First-principles data

According to PBEsol, a neutral Te-on-Sc antisite (10-fold site) in ScCoTe in P-43m (24-atom cell, from the pure elements) has a defect formation energy of -2.79 eV. At the PBEsol level, KRb3Ta4O12 in Cm shows an energy of formation of -2.70 eV per atom. At the PBEsol level, a (10-10) film of CaLi2 (about 11 Å thick, with Ba for the outermost Ca) shows a calculated band gap of 0.00 eV. According to LDA, a (010)-oriented film of ordered In0.5Ga0.5N (about 12 Å thick (on the ordered crystal's own axes), with Y for the outermost In) has an ionization potential of 3.34 eV. At the r²SCAN level, the (11-20) surface of ScGaN2 in P3m1 (8.4 Å film) shows a calculated smallest direct gap of 2.188 eV. At the PBEsol+D3 level, a neutral native bismuth interstitial in ordered Bi2S1.5Te1.5 in #2 (30-atom cell, from the pure elements) (remark: doubtful: it includes the strain energy of another functional's geometry) shows a defect formation energy of 1.01 eV. At the PBEsol level, GeSiN2 in I-42d shows a density of states within about 0.4 eV of the Fermi level of 0.104 states/eV per atom. At the r²SCAN+rVV10 level, iron vanadium oxide (FeVO3) in #161 shows a density of states within about 0.4 eV of the Fermi level of 0.710 states/eV per atom, a spin polarisation near the Fermi level of 17.98 % and a largest spin moment on one atom of 3.878 μB. At the PBE level, the (010) surface of In2AlP2Sb in Imm2 (10.6 Å film) (remark: doubtful: it includes the strain energy of another functional's geometry) shows a surface energy of 0.56 J/m². At the HSE06 level, a neutral oxygen monovacancy (next to 6 Li and 1 Ti) in lithium titanium oxide (Li8TiO6) in #185 (30-atom cell) shows a calculated gap between filled and empty levels of 2.768 eV. At the PBEsol level, ordered Mg0.8Hg0.2S0.2Se0.8 in #8 shows a volume of 26.0 Å³ per atom. According to PBE, Sn substituting for In in InBSb2 in P-4m2 (1 in 8) has a density of states within about 0.4 eV of the Fermi level of 0.188 states/eV per atom. At the MEAM (force field) level, the (110) face of rock-salt titanium carbide in #225 (7.7 Å film) shows a surface energy of 3.86 J/m². Measurements on TiC (Fm-3m) find a mean surface energy of 1.19 J/m² (face). At the PBEsol level, the (110) face of TiTaGe2Si2 in #22 (8.4 Å film) shows a calculated band gap of 0.00 eV. According to LDA, the (100) surface of LiCuBr2 in Pmn21 (4.0 Å film) (remark: doubtful: it includes the strain energy of another functional's geometry) has a surface energy of 0.31 J/m². According to r²SCAN, rubidium indium bromide (RbInBr4) in #14 has a lattice constant a of 8.022 Å, a lattice constant b of 7.271 Å, a lattice constant c of 7.266 Å, a density of 4.093 g/cm³, a mean distance to the nearest neighbour of 2.762 Å and a β of the conventional cell of 95.52 °. According to PBE0@PBE, a two-dimensional (2D) nanosheet of α-molybdenum(VI) oxide (1 layer) has a calculated smallest direct gap of 4.826 eV. When MoO3 (orthorhombic alpha-MoO3, Pnma) is measured, the smallest direct gap is 3.2 eV (nanostructure, diffuse reflectance spectroscopy). At the LDA level, the (110) face of β-cobalt aluminide (9.9 Å film) shows a surface energy of 2.54 J/m². At the HSE06@PBE level, the (010) surface of MgSiP2 in Pna21 (4.0 Å film) shows a calculated smallest direct gap of 2.448 eV. When bulk MgSiP2 (chalcopyrite, I-42d) is measured, the band gap is 2.34 eV (UV-vis-NIR transmittance). At the rSCAN level, a two-dimensional (2D) nanosheet of ordered InBr0.75Cl0.25 shows an ionization potential of 4.99 eV. At the PBEsol level, GaAlP2 in P3m1 shows a lattice constant a of 3.846 Å, a lattice constant c of 6.333 Å, a density of 3.247 g/cm³, a mean distance to the nearest neighbour of 2.359 Å and a shortest distance between two atoms of 2.358 Å. According to PBEsol, carbon incorporated on the nitrogen sublattice (next to 3 Mo and 3 W) in ordered W0.25Mo0.75N in #164 (1 in 16) has a lattice constant a of 2.837 Å, a lattice constant c of 11.36 Å, a mean distance from the doped site to its 6 nearest neighbours of 2.161 Å and a change in volume per atom of 0.210 %. According to PBE, the (110) face of titanium chromium nitride (Ti2CrN3) in #139 (4.2 Å film) has a net moment of 0.40 μB per atom. At the MS2 level, Ca2AsBr in #156 shows a volume of 31.9 Å³ per atom. At the WC level, LiAgI2O6 in #143 shows a hole mass (harmonic mean over directions) of 1.777 m_e. According to PBEsol, the (110) face of iridium cobalt cadmium silicide (IrCoCdSi) in #99 (6.0 Å film) has a density of states within about 0.2 eV of the Fermi level of 0.890 states/eV per atom, a spin polarisation near the Fermi level of -29.55 % and a largest spin moment on one atom of 0.685 μB. At the vdW-DF-cx level, TiVGe4 in F222 shows a density of states within about 0.4 eV of the Fermi level of 0.470 states/eV per atom. According to PBEsol, the (100) face of Mg-Hg compound MgHg2 in #139 (9.5 Å film) has a surface energy of 0.66 J/m². According to r²SCAN, a (100)-oriented film of titanium iridium oxide (TiIrO4) (about 10 Å thick ({110} on the underlying tetragonal axes), with Se for the outermost O) has a density of states within about 0.2 eV of the Fermi level of 0.534 states/eV per atom. At the PBE level, a (110) film of NaLiGaH2 (about 8 Å thick (on the ordered crystal's own axes)) shows a lattice constant a of 4.260 Å, a lattice constant b of 14.35 Å and a height between the outermost atoms of 7.094 Å. At the PBEsol level, the (10-10) face of In3AsSb2 in #164 (10.6 Å film) shows a mean distance to the nearest neighbour of 2.833 Å, a distance between the film's outermost nuclei of 9.723 Å and a shortest distance between two atoms of 2.698 Å. At the PBEsol level, the (001) surface of rock-salt CsCl in Fm-3m (3.5 Å film) shows a mean distance to the nearest neighbour of 3.450 Å, a distance between the film's outermost nuclei of 0.000 Å and a shortest distance between two atoms of 3.450 Å.